Relaxed structures from a DFT study of Hf on W's site in WS2 (P63/mmc)

They can include metastable forms and reference structures, such as a clean host or a free molecule. Learned potentials proposed many of the starting structures, and made any amorphous part.

A periodic cell (HfS36W17), relaxed in HSE06:
54
Lattice="9.5115 0 0 4.7557 8.2372 0 0 0 12.4942" pbc="T T T"
S 7.856 0.877 1.548
S 1.662 0.875 1.554
S 4.76 0.914 1.573
S 3.169 3.663 1.58
S 6.348 3.666 1.582
S 9.513 3.748 1.554
S 4.761 6.414 1.584
S 7.937 6.414 1.571
S 11.095 6.415 1.571
W 3.189 1.816 3.118
W 6.314 1.818 3.117
Hf 9.5 1.821 3.116
W 4.75 4.573 3.116
W 7.925 4.605 3.117
W 11.091 4.601 3.117
W 6.366 7.306 3.117
W 9.509 7.32 3.118
W 12.656 7.305 3.118
S 4.761 6.413 4.65
S 1.659 0.875 4.681
S 4.761 0.914 4.664
S 7.858 0.877 4.686
S 3.171 3.665 4.654
S 6.347 3.667 4.651
S 9.513 3.748 4.679
S 7.935 6.414 4.663
S 11.096 6.414 4.664
S 3.171 1.827 7.822
S 6.342 1.828 7.822
S 9.513 1.829 7.822
S 4.756 4.575 7.823
S 7.927 4.574 7.822
S 11.097 4.575 7.821
S 6.343 7.322 7.823
S 9.513 7.321 7.822
S 12.682 7.322 7.822
W 1.59 0.92 9.371
W 4.761 0.92 9.37
W 7.932 0.92 9.37
W 3.175 3.665 9.37
W 6.346 3.665 9.371
W 9.517 3.666 9.369
W 4.761 6.412 9.37
W 7.931 6.412 9.37
W 11.102 6.412 9.369
S 3.17 1.832 10.919
S 6.34 1.831 10.918
S 9.511 1.833 10.918
S 4.755 4.578 10.917
S 7.927 4.578 10.917
S 11.095 4.578 10.918
S 6.34 7.324 10.918
S 9.512 7.324 10.917
S 12.681 7.324 10.918

A periodic cell (HfS36W17, charge -1, net moment 1 μB), relaxed in HSE06:
54
Lattice="9.5115 0 0 4.7557 8.2372 0 0 0 12.4942" pbc="T T T"
S 1.658 0.878 1.547
S 7.858 0.879 1.544
S 9.513 3.745 1.548
S 4.76 0.914 1.566
S 3.17 3.664 1.581
S 6.347 3.667 1.581
S 4.761 6.413 1.582
S 7.935 6.414 1.572
S 11.094 6.415 1.567
W 3.192 1.816 3.119
W 6.312 1.82 3.119
Hf 9.502 1.822 3.119
W 4.752 4.574 3.119
W 7.925 4.603 3.119
W 11.093 4.602 3.119
W 6.362 7.307 3.119
W 9.51 7.322 3.119
W 12.658 7.303 3.119
S 1.658 0.877 4.691
S 4.76 0.913 4.672
S 7.858 0.877 4.694
S 3.171 3.664 4.657
S 6.347 3.666 4.655
S 9.514 3.744 4.69
S 4.761 6.412 4.655
S 7.935 6.414 4.666
S 11.095 6.415 4.671
S 3.171 1.83 7.819
S 6.342 1.83 7.819
S 9.512 1.831 7.818
S 4.756 4.576 7.819
S 7.927 4.576 7.819
S 11.097 4.576 7.818
S 6.341 7.322 7.819
S 9.512 7.322 7.819
S 12.682 7.323 7.819
W 1.59 0.92 9.369
W 4.76 0.92 9.369
W 7.931 0.92 9.368
W 3.175 3.665 9.368
W 6.345 3.665 9.369
W 9.516 3.665 9.368
W 4.76 6.411 9.368
W 7.931 6.411 9.368
W 11.102 6.411 9.368
S 3.17 1.831 10.918
S 6.341 1.831 10.918
S 9.512 1.831 10.918
S 4.756 4.577 10.918
S 7.927 4.577 10.917
S 11.096 4.577 10.918
S 6.341 7.323 10.918
S 9.512 7.322 10.917
S 12.682 7.323 10.918

A periodic cell (HfS36W17, charge -2), relaxed in HSE06 with forces of up to 0.11 eV/Å left:
54
Lattice="9.5115 0 0 4.7557 8.2372 0 0 0 12.4942" pbc="T T T"
S 1.652 0.878 1.525
S 4.758 0.91 1.545
S 7.859 0.877 1.524
S 9.512 3.736 1.525
S 11.093 6.411 1.548
S 3.168 3.66 1.568
S 6.344 3.663 1.568
S 4.759 6.409 1.569
S 7.93 6.409 1.563
W 3.194 1.813 3.107
W 6.307 1.818 3.107
Hf 9.502 1.821 3.109
W 4.752 4.573 3.107
W 7.922 4.592 3.109
W 11.093 4.6 3.107
W 6.355 7.306 3.109
W 9.51 7.32 3.108
W 12.657 7.297 3.108
S 3.169 3.66 4.646
S 6.342 3.662 4.647
S 4.757 6.406 4.648
S 1.653 0.88 4.692
S 4.758 0.909 4.67
S 7.86 0.877 4.691
S 9.514 3.735 4.691
S 7.932 6.409 4.655
S 11.093 6.411 4.667
S 3.171 1.831 7.806
S 6.341 1.831 7.806
S 9.512 1.831 7.805
S 4.756 4.577 7.806
S 7.926 4.576 7.806
S 11.097 4.576 7.806
S 6.341 7.321 7.806
S 9.511 7.322 7.807
S 12.683 7.322 7.806
W 1.59 0.919 9.356
W 4.761 0.919 9.358
W 7.931 0.919 9.357
W 3.176 3.665 9.358
W 6.345 3.664 9.357
W 9.516 3.665 9.357
W 4.76 6.41 9.358
W 7.93 6.41 9.357
W 11.102 6.41 9.357
S 3.171 1.829 10.909
S 6.343 1.829 10.909
S 9.512 1.83 10.908
S 4.757 4.575 10.91
S 7.927 4.575 10.908
S 11.097 4.575 10.908
S 6.341 7.322 10.908
S 9.512 7.32 10.908
S 12.683 7.322 10.908

A periodic cell (HfS36W17, charge +2), relaxed in HSE06:
54
Lattice="9.5115 0 0 4.7557 8.2372 0 0 0 12.4942" pbc="T T T"
S 7.955 6.413 1.55
S 1.662 0.851 1.553
S 4.747 0.913 1.572
S 7.842 0.86 1.562
S 3.189 3.667 1.579
S 6.354 3.656 1.585
S 9.5 3.764 1.559
S 4.761 6.426 1.582
S 11.081 6.394 1.567
W 3.184 1.834 3.12
W 6.285 1.815 3.128
Hf 9.515 1.828 3.124
W 4.767 4.584 3.121
W 7.915 4.637 3.127
W 11.106 4.585 3.122
W 6.4 7.275 3.114
W 9.507 7.318 3.121
W 12.632 7.275 3.112
S 1.671 0.852 4.686
S 4.74 0.912 4.671
S 7.837 0.865 4.681
S 3.184 3.673 4.663
S 6.354 3.659 4.663
S 9.498 3.759 4.69
S 4.758 6.428 4.654
S 7.95 6.422 4.693
S 11.086 6.399 4.673
S 3.173 1.83 7.833
S 6.338 1.828 7.833
S 9.51 1.83 7.832
S 4.756 4.574 7.833
S 7.927 4.576 7.832
S 11.094 4.573 7.831
S 6.34 7.32 7.832
S 9.509 7.323 7.833
S 12.683 7.323 7.831
W 1.591 0.92 9.372
W 4.76 0.922 9.377
W 7.933 0.921 9.373
W 3.176 3.667 9.374
W 6.347 3.666 9.373
W 9.516 3.668 9.375
W 4.761 6.414 9.374
W 7.932 6.412 9.374
W 11.102 6.411 9.371
S 3.165 1.831 10.916
S 6.342 1.832 10.916
S 9.51 1.831 10.915
S 4.753 4.579 10.914
S 7.923 4.578 10.915
S 11.097 4.579 10.914
S 6.341 7.324 10.915
S 9.511 7.32 10.914
S 12.678 7.322 10.914

A periodic cell (HfS36W17, charge +1, net moment 1 μB), relaxed in HSE06:
54
Lattice="9.5115 0 0 4.7557 8.2372 0 0 0 12.4942" pbc="T T T"
S 1.664 0.864 1.549
S 4.752 0.915 1.572
S 7.849 0.87 1.554
S 3.18 3.667 1.58
S 6.352 3.662 1.584
S 9.507 3.758 1.55
S 4.761 6.421 1.584
S 7.947 6.417 1.559
S 11.088 6.405 1.568
W 3.188 1.827 3.12
W 6.296 1.818 3.121
Hf 9.509 1.827 3.119
W 4.759 4.578 3.119
W 7.925 4.624 3.121
W 11.098 4.594 3.118
W 6.386 7.293 3.116
W 9.509 7.321 3.119
W 12.642 7.289 3.115
S 1.665 0.865 4.688
S 4.75 0.914 4.667
S 7.847 0.872 4.684
S 3.178 3.671 4.658
S 6.352 3.664 4.655
S 9.506 3.758 4.688
S 4.76 6.422 4.651
S 7.945 6.42 4.678
S 11.09 6.407 4.668
S 3.172 1.828 7.824
S 6.34 1.828 7.824
S 9.512 1.829 7.823
S 4.756 4.574 7.824
S 7.927 4.575 7.823
S 11.096 4.574 7.822
S 6.342 7.321 7.824
S 9.511 7.322 7.824
S 12.683 7.322 7.822
W 1.591 0.92 9.369
W 4.761 0.921 9.371
W 7.932 0.92 9.369
W 3.176 3.666 9.369
W 6.347 3.666 9.369
W 9.517 3.666 9.368
W 4.761 6.413 9.368
W 7.932 6.412 9.368
W 11.102 6.411 9.367
S 3.168 1.832 10.915
S 6.342 1.832 10.915
S 9.51 1.832 10.914
S 4.754 4.578 10.913
S 7.926 4.578 10.913
S 11.096 4.579 10.913
S 6.34 7.324 10.914
S 9.511 7.322 10.914
S 12.68 7.323 10.913

A periodic cell (HfS36W17, net moment 2 μB), relaxed in HSE06:
54
Lattice="9.5115 0 0 4.7557 8.2372 0 0 0 12.4942" pbc="T T T"
S 1.66 0.868 1.542
S 9.507 3.752 1.54
S 4.748 0.914 1.565
S 7.852 0.873 1.55
S 3.183 3.671 1.577
S 6.35 3.662 1.582
S 4.759 6.423 1.585
S 7.947 6.417 1.562
S 11.086 6.403 1.562
W 3.187 1.836 3.119
W 6.289 1.817 3.12
Hf 9.514 1.833 3.12
W 4.764 4.582 3.119
W 7.929 4.618 3.12
W 11.104 4.588 3.119
W 6.386 7.299 3.118
W 9.513 7.323 3.119
W 12.635 7.284 3.118
S 1.661 0.867 4.697
S 4.748 0.913 4.675
S 7.852 0.873 4.688
S 3.183 3.671 4.662
S 6.351 3.662 4.657
S 9.507 3.752 4.699
S 4.759 6.422 4.653
S 7.946 6.418 4.676
S 11.087 6.403 4.676
S 3.171 1.83 7.821
S 6.341 1.83 7.821
S 9.511 1.83 7.819
S 4.756 4.576 7.82
S 7.926 4.576 7.821
S 11.097 4.575 7.82
S 6.341 7.322 7.821
S 9.511 7.322 7.821
S 12.683 7.322 7.82
W 1.59 0.92 9.368
W 4.76 0.92 9.369
W 7.931 0.92 9.368
W 3.175 3.666 9.368
W 6.345 3.665 9.368
W 9.516 3.665 9.368
W 4.76 6.411 9.368
W 7.931 6.411 9.368
W 11.101 6.411 9.367
S 3.169 1.831 10.916
S 6.342 1.831 10.916
S 9.511 1.831 10.916
S 4.755 4.577 10.916
S 7.926 4.577 10.915
S 11.097 4.577 10.915
S 6.341 7.322 10.915
S 9.511 7.322 10.915
S 12.681 7.322 10.915

A periodic cell (HfS36W17), relaxed in DD-RSH-CAM:
54
Lattice="9.5115 0 0 4.7557 8.2372 0 0 0 12.4942" pbc="T T T"
S 1.669 0.871 1.548
S 7.849 0.873 1.542
S 9.513 3.758 1.55
S 4.76 0.914 1.572
S 3.17 3.663 1.578
S 6.349 3.667 1.582
S 4.762 6.414 1.583
S 7.938 6.416 1.569
S 11.095 6.416 1.57
W 3.19 1.815 3.119
W 6.313 1.817 3.118
Hf 9.5 1.82 3.118
W 4.748 4.571 3.118
W 7.924 4.61 3.118
W 11.092 4.603 3.118
W 6.368 7.302 3.118
W 9.509 7.321 3.118
W 12.655 7.303 3.118
S 1.668 0.87 4.688
S 4.761 0.914 4.666
S 7.85 0.872 4.694
S 3.17 3.664 4.658
S 6.348 3.667 4.653
S 9.513 3.759 4.686
S 4.762 6.413 4.653
S 7.938 6.415 4.668
S 11.095 6.415 4.666
S 3.171 1.828 7.819
S 6.341 1.829 7.819
S 9.512 1.829 7.819
S 4.756 4.575 7.819
S 7.926 4.574 7.819
S 11.097 4.575 7.818
S 6.342 7.322 7.82
S 9.512 7.321 7.819
S 12.682 7.321 7.819
W 1.59 0.92 9.37
W 4.761 0.92 9.37
W 7.931 0.92 9.369
W 3.175 3.665 9.369
W 6.346 3.665 9.37
W 9.516 3.666 9.368
W 4.761 6.412 9.369
W 7.931 6.412 9.369
W 11.101 6.411 9.369
S 3.17 1.831 10.921
S 6.34 1.831 10.92
S 9.511 1.832 10.92
S 4.754 4.577 10.919
S 7.926 4.577 10.919
S 11.095 4.578 10.919
S 6.34 7.323 10.92
S 9.511 7.323 10.92
S 12.681 7.323 10.92

A periodic cell (HfS36W17, charge -1, net moment 1 μB), relaxed in DD-RSH-CAM:
54
Lattice="9.5115 0 0 4.7557 8.2372 0 0 0 12.4942" pbc="T T T"
S 1.666 0.875 1.54
S 7.852 0.875 1.537
S 9.514 3.755 1.542
S 4.76 0.914 1.565
S 3.171 3.665 1.578
S 6.347 3.667 1.58
S 4.761 6.412 1.58
S 7.935 6.415 1.57
S 11.095 6.416 1.565
W 3.195 1.817 3.119
W 6.311 1.821 3.119
Hf 9.502 1.822 3.12
W 4.752 4.574 3.119
W 7.923 4.604 3.119
W 11.095 4.605 3.119
W 6.362 7.304 3.119
W 9.51 7.322 3.119
W 12.658 7.301 3.119
S 1.666 0.874 4.698
S 4.761 0.913 4.674
S 7.852 0.874 4.702
S 3.171 3.664 4.66
S 6.347 3.667 4.659
S 9.515 3.754 4.697
S 4.761 6.412 4.659
S 7.936 6.414 4.669
S 11.095 6.415 4.673
S 3.17 1.83 7.816
S 6.341 1.83 7.816
S 9.511 1.83 7.816
S 4.755 4.576 7.816
S 7.926 4.576 7.817
S 11.096 4.576 7.816
S 6.341 7.322 7.817
S 9.511 7.322 7.817
S 12.682 7.322 7.816
W 1.59 0.92 9.368
W 4.76 0.92 9.368
W 7.931 0.92 9.368
W 3.175 3.665 9.368
W 6.345 3.665 9.368
W 9.516 3.665 9.368
W 4.76 6.411 9.368
W 7.931 6.411 9.368
W 11.102 6.411 9.368
S 3.17 1.831 10.92
S 6.341 1.831 10.919
S 9.511 1.831 10.92
S 4.755 4.576 10.92
S 7.926 4.576 10.919
S 11.096 4.577 10.919
S 6.34 7.322 10.919
S 9.512 7.322 10.919
S 12.682 7.322 10.919

A periodic cell (HfS36W17, charge -2), relaxed in DD-RSH-CAM:
54
Lattice="9.5115 0 0 4.7557 8.2372 0 0 0 12.4942" pbc="T T T"
S 1.658 0.876 1.518
S 4.758 0.91 1.545
S 7.854 0.875 1.517
S 9.513 3.742 1.518
S 11.093 6.412 1.548
S 3.17 3.661 1.566
S 6.343 3.663 1.566
S 4.758 6.407 1.566
S 7.931 6.409 1.561
W 3.195 1.816 3.108
W 6.306 1.82 3.108
Hf 9.503 1.822 3.108
W 4.752 4.573 3.108
W 7.919 4.591 3.108
W 11.097 4.599 3.108
W 6.353 7.304 3.109
W 9.51 7.32 3.108
W 12.659 7.295 3.108
S 3.171 3.661 4.65
S 1.658 0.876 4.699
S 4.758 0.91 4.672
S 7.855 0.874 4.7
S 6.342 3.663 4.65
S 9.514 3.741 4.699
S 4.758 6.406 4.651
S 7.931 6.409 4.656
S 11.094 6.411 4.668
S 3.171 1.83 7.805
S 6.341 1.83 7.805
S 9.511 1.83 7.803
S 4.756 4.576 7.803
S 7.925 4.576 7.805
S 11.097 4.576 7.805
S 6.34 7.321 7.805
S 9.511 7.322 7.805
S 12.682 7.322 7.805
W 1.59 0.919 9.356
W 4.76 0.919 9.357
W 7.931 0.919 9.357
W 3.176 3.665 9.357
W 6.345 3.664 9.357
W 9.516 3.664 9.357
W 4.76 6.409 9.357
W 7.93 6.41 9.357
W 11.102 6.41 9.357
S 3.171 1.829 10.909
S 6.342 1.829 10.909
S 9.512 1.829 10.911
S 4.756 4.575 10.911
S 7.926 4.575 10.908
S 11.097 4.575 10.909
S 6.341 7.321 10.909
S 9.512 7.32 10.909
S 12.683 7.321 10.909

A periodic cell (HfS36W17, charge +2), relaxed in DD-RSH-CAM:
54
Lattice="9.5115 0 0 4.7557 8.2372 0 0 0 12.4942" pbc="T T T"
S 1.664 0.851 1.547
S 7.955 6.413 1.549
S 4.748 0.915 1.57
S 7.841 0.859 1.554
S 3.189 3.667 1.576
S 6.354 3.656 1.581
S 9.5 3.767 1.553
S 4.761 6.426 1.578
S 11.082 6.394 1.566
W 3.182 1.833 3.12
W 6.288 1.815 3.128
Hf 9.513 1.826 3.124
W 4.767 4.584 3.121
W 7.916 4.634 3.127
W 11.104 4.584 3.122
W 6.397 7.277 3.114
W 9.508 7.318 3.121
W 12.635 7.278 3.112
S 1.673 0.851 4.692
S 4.741 0.913 4.672
S 7.835 0.864 4.688
S 3.185 3.674 4.665
S 6.354 3.66 4.667
S 9.499 3.761 4.696
S 4.758 6.428 4.658
S 7.949 6.422 4.694
S 11.088 6.4 4.674
S 3.172 1.83 7.83
S 6.338 1.828 7.831
S 9.51 1.829 7.829
S 4.755 4.573 7.83
S 7.927 4.575 7.829
S 11.093 4.572 7.828
S 6.34 7.319 7.829
S 9.509 7.323 7.831
S 12.682 7.322 7.828
W 1.591 0.92 9.372
W 4.76 0.922 9.377
W 7.933 0.921 9.374
W 3.176 3.667 9.374
W 6.347 3.666 9.373
W 9.516 3.668 9.375
W 4.761 6.414 9.374
W 7.931 6.412 9.374
W 11.102 6.411 9.371
S 3.165 1.831 10.919
S 6.342 1.832 10.919
S 9.509 1.83 10.918
S 4.753 4.579 10.917
S 7.922 4.577 10.918
S 11.097 4.579 10.917
S 6.34 7.324 10.918
S 9.51 7.32 10.917
S 12.678 7.322 10.917

A periodic cell (HfS36W17, charge +1, net moment 1 μB), relaxed in DD-RSH-CAM:
54
Lattice="9.5115 0 0 4.7557 8.2372 0 0 0 12.4942" pbc="T T T"
S 1.667 0.863 1.543
S 7.847 0.869 1.547
S 9.507 3.76 1.545
S 4.753 0.916 1.57
S 3.181 3.667 1.577
S 6.352 3.662 1.581
S 4.762 6.421 1.58
S 7.947 6.417 1.558
S 11.089 6.406 1.566
W 3.186 1.826 3.12
W 6.299 1.818 3.122
Hf 9.508 1.826 3.119
W 4.759 4.579 3.119
W 7.925 4.623 3.121
W 11.098 4.593 3.118
W 6.384 7.294 3.116
W 9.509 7.321 3.119
W 12.644 7.291 3.115
S 1.667 0.864 4.693
S 4.751 0.915 4.669
S 7.846 0.871 4.69
S 3.179 3.671 4.66
S 6.352 3.664 4.659
S 9.506 3.76 4.694
S 4.76 6.422 4.655
S 7.945 6.421 4.68
S 11.091 6.408 4.67
S 3.172 1.828 7.821
S 6.34 1.827 7.822
S 9.511 1.828 7.821
S 4.756 4.573 7.822
S 7.927 4.574 7.821
S 11.096 4.573 7.819
S 6.341 7.32 7.821
S 9.511 7.322 7.821
S 12.683 7.321 7.82
W 1.591 0.92 9.369
W 4.761 0.921 9.371
W 7.932 0.92 9.369
W 3.175 3.666 9.369
W 6.347 3.665 9.369
W 9.517 3.666 9.368
W 4.761 6.413 9.368
W 7.932 6.412 9.369
W 11.102 6.411 9.367
S 3.167 1.831 10.918
S 6.341 1.831 10.917
S 9.51 1.831 10.916
S 4.754 4.578 10.916
S 7.925 4.577 10.916
S 11.095 4.579 10.916
S 6.34 7.324 10.916
S 9.511 7.322 10.916
S 12.679 7.323 10.916

A periodic cell (HfS36W17, net moment 2 μB), relaxed in DD-RSH-CAM:
54
Lattice="9.5115 0 0 4.7557 8.2372 0 0 0 12.4942" pbc="T T T"
S 1.662 0.867 1.537
S 7.851 0.872 1.544
S 9.508 3.755 1.536
S 4.75 0.915 1.563
S 3.183 3.67 1.575
S 6.35 3.662 1.579
S 4.76 6.423 1.581
S 7.947 6.417 1.561
S 11.087 6.404 1.561
W 3.187 1.834 3.12
W 6.292 1.818 3.121
Hf 9.513 1.831 3.121
W 4.763 4.583 3.119
W 7.928 4.616 3.12
W 11.103 4.589 3.12
W 6.385 7.3 3.119
W 9.513 7.323 3.12
W 12.638 7.286 3.118
S 1.663 0.867 4.704
S 4.749 0.914 4.677
S 7.85 0.872 4.696
S 3.183 3.671 4.664
S 6.351 3.663 4.661
S 9.508 3.755 4.705
S 4.76 6.422 4.657
S 7.946 6.418 4.678
S 11.089 6.404 4.677
S 3.171 1.83 7.818
S 6.34 1.829 7.818
S 9.511 1.829 7.817
S 4.756 4.575 7.817
S 7.926 4.575 7.817
S 11.096 4.575 7.817
S 6.34 7.321 7.818
S 9.511 7.322 7.818
S 12.682 7.322 7.817
W 1.59 0.92 9.368
W 4.76 0.92 9.369
W 7.931 0.92 9.368
W 3.175 3.666 9.368
W 6.345 3.665 9.367
W 9.516 3.665 9.368
W 4.76 6.411 9.368
W 7.931 6.411 9.367
W 11.101 6.411 9.367
S 3.169 1.831 10.918
S 6.341 1.831 10.918
S 9.511 1.831 10.919
S 4.755 4.577 10.918
S 7.925 4.577 10.917
S 11.096 4.577 10.917
S 6.34 7.322 10.917
S 9.511 7.321 10.917
S 12.681 7.322 10.917
